Calculated properties

Within SevenNet-l3i5 (machine-learned potential), CsRbOsO4 (C2) is found to have an atomic volume of 29.2 Å³/atom.
Within DFT (PBEsol), Fe5Al2C3 (R-3m) is found to have an atomic volume of 10.0 Å³/atom.
Within r2SCAN+D3(BJ), Mo3Se4Te2 (P3m1) is found to have an atomic volume of 22.7 Å³/atom.
C10H12P2O4 (P-1) was studied in rVV10, where its atomic volume equals 10.4 Å³/atom.
Within rVV10, C10H10Br2CdN6O2 (P-1) is found to have an atomic volume of 11.3 Å³/atom.
Al5N3PSb (R3m) was studied in DFT (r2SCAN), where its atomic volume equals 15.2 Å³/atom.
Within DFT (r2SCAN), V6GaFe (Pm-3) is found to have an atomic volume of 12.8 Å³/atom.
TiMn2Fe5 (I4/mmm) ((001) biaxial strain, ε = +1.5%) was studied in DFT (PBEsol) (remark: doubtful: it relaxed to a cell whose proportions differ from the given one's by over 8%), where its atomic volume equals 11.1 Å³/atom.
Within MS2, wurtzite mercuric selenide is found to have an atomic volume of 29.3 Å³/atom. In the lab, HgSe (F-43m) shows a volume of 28.07 Å³/atom (diffraction).
Sn2PtS4Se2 (C2/m) was studied in rVV10, where its atomic volume equals 23.3 Å³/atom.
1T-titanium diselenide (P-3m1) was studied in r2SCAN+rVV10, where its atomic volume equals 22.1 Å³/atom. Experimentally, it has a volume of 21.80 Å³/atom (diffraction).
InAgTeSe (P2/m) was studied in DFT (r2SCAN), where its atomic volume equals 25.9 Å³/atom.
Within EAM (force field), Ni3Cu7 (Cm) is found to have an atomic volume of 11.7 Å³/atom.
Within DFT (PBEsol), Sc4GeSe3 (Cmmm) is found to have an atomic volume of 19.9 Å³/atom.
Within rVV10, fluorine (C2/m) is found to have an atomic volume of 13.9 Å³/atom.
gamma-tellurium dioxide (P212121) (uniaxial strain ∥ [001]: +1%) was studied in SG4, where its atomic volume equals 15.2 Å³/atom. Measurements on unstrained TeO2 (P212121) find a volume of 15.23 Å³/atom (diffraction).
Li2SiSeO6 (R3) was studied in mBEEF, where its atomic volume equals 9.1 Å³/atom.
Within PET-MAD-S 1.6+D3(BJ) (machine-learned potential), germanium carbide (P3m1) is found to have an atomic volume of 11.8 Å³/atom.
Within PET-OMat-S (machine-learned potential), CaScAl6 (P4/mmm) is found to have an atomic volume of 18.5 Å³/atom.
Within DFT (r2SCAN), MgAg2GeSe4 (Fmm2) is found to have an atomic volume of 25.8 Å³/atom.
PtTeSe4 (C2/m) was studied in rVV10, where its atomic volume equals 25.7 Å³/atom.
Within DFT (r2SCAN), Ca2LuRuO6 (P4/mmm) is found to have an atomic volume of 13.3 Å³/atom.
Within DFT (r2SCAN), CuZn5O6 (P3m1) is found to have an atomic volume of 11.8 Å³/atom.
Within DFT (LDA), BaMgZn2 (R3m) is found to have an atomic volume of 25.2 Å³/atom.